Compound & Space group & measured & Functional & Result \\
\hline
SrPdZn & Pnma & - & r2SCAN meta-GGA & resistivity at 300 K with current parallel to a 20 micro-ohm cm; resistivity ρ$_b$ at T = 300 K 12 micro-ohm cm; electrical resistivity along the c axis at 300 K 17 micro-ohm cm \\
iridium ditelluride & P-3m1 & IrTe2 (C2/m): resistivity = 120 μΩ cm (polycrystal, 300 K, PPMS resistivity) & r2SCAN meta-GGA & resistivity at 300 K with current parallel to a 38 micro-ohm cm; electrical resistivity along the c axis at 300 K 78 micro-ohm cm \\